Computed values

formula	space group	case	theory	remark	result	measured
Sn2GeSeTe2	P3m1	-0.5% biaxial strain in the (0001) plane	LDA	doubtful: the gap is so narrow that the bands may be inverted	orientationally averaged effective hole mass (harmonic average) 0.182 m₀	-
cubic GeS	Fm-3m, cubic	-	r²SCAN	-	Hill shear modulus 52.85 GPa; modulus of elasticity (Hill average) 125.9 GPa; C11 185.6 GPa; C12 9.17 GPa; C44 37.00 GPa; Poisson's ratio from the Hill-averaged bulk and shear moduli 0.191	-
TiAs	P6_3/mmc, hexagonal	ε_[1-100] = -1.5%, uniaxial	PBE	-	mean ε_trans 0.439 %	-
Os	P63/mmc	+2% uniaxial strain along [11-20]	PET-OMat-S (machine-learned potential)	-	strain energy per atom 9.587 meV per atom; applied uniaxial stress (σ > 0 for tension) 10.40 GPa	-
PbSb	Fm-3m, cubic	-	WC	without LO-TO splitting	maximum zone-center phonon frequency (no LO-TO splitting) 82 cm⁻¹	-
Pd2GeSi	P2_1, monoclinic	-	PET-OMAD-S (machine-learned potential)	doubtful: it relaxed to a cell whose proportions differ from the given one's by over 8%; without LO-TO splitting	maximum zone-center phonon frequency (no LO-TO splitting) 330 cm⁻¹	-
NiRu	R-3m	-	PBEsol	doubtful	Drude plasma energy ħω_p along the c axis 6.763 eV	-
Al8Cu3Ir	C222, orthorhombic	biaxially strained by +3% in the (001) plane	r²SCAN	-	longest Ir bond length in the first coordination shell 2.616 angstrom; out-of-plane strain normal to (001) -2.984 %	-
FeReAs	P-62m, hexagonal	10 GPa	PBEsol	-	total magnetic moment per atom 0.08 μ_B/atom	-
PbSrTi2O6	P4mm	-	PBEsol	without LO-TO splitting	maximum zone-center phonon frequency (no LO-TO splitting) 762 cm⁻¹	-
FeNiCdZn	Pmm2	-	revPBE	doubtful: it includes the strain energy of another functional's geometry	heat of formation 0.13 eV/atom	-
CsCl-type NiMn	-	biaxially strained by +1.2% in the (110) plane	PBE	not the ground state	average volume per atom 12.3 A^3/atom	unstrained NiMn (Pm-3m): volume 13.23 Å³/atom (diffraction)
GeSi3	P3m1, trigonal	biaxially strained by +2.4% in the (0001) plane	PW91	without LO-TO splitting	maximum zone-center phonon frequency (no LO-TO splitting) 458 cm⁻¹	Si0.75Ge0.25 (diamond-type random alloy, Fd-3m): highest zone-centre phonon 502 cm⁻¹ (film, 300 K, Raman scattering)
BaSrZr2O6	Imm2	-	r²SCAN	doubtful: it includes the strain energy of another functional's geometry	heat of formation -3.63 eV/atom	-
CoVSi	F-43m, cubic	biaxially strained by -2% in the (001) plane	PBEsol	-	crystal density 6.086 g/cm³; mean nearest-neighbor separation 2.304 angstrom; shortest Si nearest-neighbour distance 2.304 angstrom; longest Si bond length in the first coordination shell 2.304 angstrom; out-of-plane strain normal to (001) 1.718 %	-
In5GaAs2P4	P1	-3% uniaxial strain along [010]	HSE06@PBE	-	calculated electronic band gap 1.08 eV	-